When a thin (101)-oriented layer of AgTh2 (approximately 9 Å thick, with Hg on the outermost Ag sites) is calculated with DFT-PBEsol, the electron work function is 3.55 eV.
When AlInS3 (R32) is calculated with DFT-PBEsol, the calculated widest gap in the density of states around EF is 1.207 eV and the calculated electronic gap between occupied and empty levels is 1.207 eV.
In the lab, Si0.5Ge0.5 (alloy, amorphous) shows an optical gap of 1.45 eV (film, hydrogenated a-Si,Ge:H, about 50 at.% Ge, glow discharge, Tauc plot). We ran HSE06@PBE on a neutral Si-on-Ge antisite (next to 2 Ge and 2 Si) in SiGe (I-4m2) (under -0.8% of biaxial strain in the (001) plane, 30-atom cell) (remark: doubtful: the k-points may have missed a band edge, or a crossing of bands) and found that its calculated widest gap in the density of states around EF is 1.044 eV and its calculated electronic gap between occupied and empty levels is 1.044 eV.
In experiments on GaTe0.5Se0.5 (alloy, monoclinic, C2/m), the band gap is 1.8 eV (nanostructure, photoluminescence). When a freestanding sheet of ordered GaTe0.5Se0.5 (Cm) (3 ML) is calculated with PBE+D3(BJ), the calculated electronic band gap is 0.44 eV.
We ran DFT-PBE on a NdKO2(11-20) slab (R-3m) (3.6 Å thick film) and found that its average nearest-neighbor distance is 2.266 angstrom, its geometric slab thickness excluding atomic radii is 2.001 angstrom and its minimum nearest-neighbour distance is 2.150 angstrom.
When platinum-site rhodium in PtTiSe2Te2 (P-3m1) (1 in every 4 substituted) is calculated with rev-vdW-DF2, the density of states N(E) averaged over approximately EF ± 0.4 eV is 0.627 states/eV per atom, the total spin moment per cell is 0.011 μB and the maximum local spin moment is 0.003 μB.
When Al2GaP2As (P3m1) is calculated with DFT-PBEsol, the lattice parameter a is 3.909 angstrom and the unit-cell edge length c is 9.573 angstrom.
When an ordered Na0.75Li0.25S(11-20) slab (P-6m2) (4.3 Å thick film) is calculated with vdW-DF (remark: doubtful: it includes the strain energy of another functional's geometry), the surface energy γ is 0.49 J/m².
We ran DFT-PBEsol on ZnMgGe2O4 (Pm) and found that its electron band mass is 0.39 m_e.
We ran DFT (r2SCAN) on a NbTiGeSi3(100) slab (C2) (4.2 Å thick film) and found that its electron work function is 4.43 eV.
When the (010) face of nisbite (nickel diantimonide) (6.4 Å thick film) is calculated with DFT (LDA), the electron work function is 4.56 eV.
We ran DFT-PBE on a thin (101)-oriented layer of GaMn (approx. thickness: 9 Å, orientation: {111} (parent cubic basis), substitution: Hg for outermost Ga) and found that its density of states N(E) averaged over approximately EF ± 0.2 eV is 0.777 states/eV per atom, its degree of spin polarisation around EF is -38.98 % and its maximum local spin moment is 3.293 μB.
We ran PBE+D3(BJ) on Ga2Li3Ag3 (P-6m2) and found that its density of states N(E) averaged over approximately EF ± 0.4 eV is 0.339 states/eV per atom.
When a freestanding sheet of vanadium tetrafluoride (P21/c) (1 monolayer) is calculated with r²SCAN+D3(BJ), the average nearest-neighbor distance is 1.813 angstrom, the thickness d from the bottommost to the topmost atom is 3.227 angstrom, the lattice parameter a is 4.915 angstrom and the b-axis lattice constant is 5.326 angstrom.
When Ga9InAl2Se12 (P31m) is calculated with DFT (LDA), the directionally averaged hole effective mass (harmonic mean) is 0.214 m_e.
We ran DFT (r2SCAN) on an ordered In0.5Al0.5As(10-10) slab (P-3m1) (13.3 Å thick film) and found that its surface energy γ is 0.57 J/m².
When CdSr (Pm-3m) is calculated with DFT-PBE, the density of states N(E) averaged over approximately EF ± 0.4 eV is 0.751 states/eV per atom, the Drude ħω_p (rms average over x, y and z) is 4.778 eV and the orientationally averaged ρλ figure of merit is 14.92 10⁻¹⁶ Ω m².
We ran DFT-PBE on the (11-20) surface of RbScO2 (R-3m) (9.6 Å film) and found that its electron affinity is 0.98 eV.
We ran DFT-PBEsol on a scandium aluminate(11-20) slab (R3c) (7.6 Å thick film) and found that its ionization potential is 6.60 eV.
We ran DFT-PBE on In2NAs (R3m) and found that its density of states N(E) averaged over approximately EF ± 0.4 eV is 0.193 states/eV per atom.
We ran DFT (r2SCAN) on a Ga4Ti2Y(101) slab (I4/mmm) (12.5 Å thick film) and found that its calculated electronic band gap is 0.00 eV.
We ran HSE06@PBE on a Cd2PbS3(100) slab (Imm2) (4.2 Å thick film) and found that its electron affinity is 2.78 eV.
When an Al2Ga3AsSb4(100) slab (Imm2) (8.6 Å thick film) is calculated with hybrid DFT (HSE06), the ionization potential is 5.11 eV.
We ran PET-OMat-S+D3(BJ) (machine-learned potential) on Bi2Sb4Se6Te3 (C2/m) and found that its formation enthalpy is -0.24 eV atom⁻¹.